Calculated properties

formula	space group	theory	average volume per atom [Å3/atom]	experimental value
Lu2GeO	P4/nmm	HSE06	19	-
nickel hafnium chloride (NiHfCl6)	R-3	r2SCAN+U	23	-
rubidium gadolinium oxide (RbGdO2)	R-3m	PBE	18	volume = 17.79 Å³/atom (diffraction)
Y7FeI12	R-3	r2SCAN+rVV10	36	-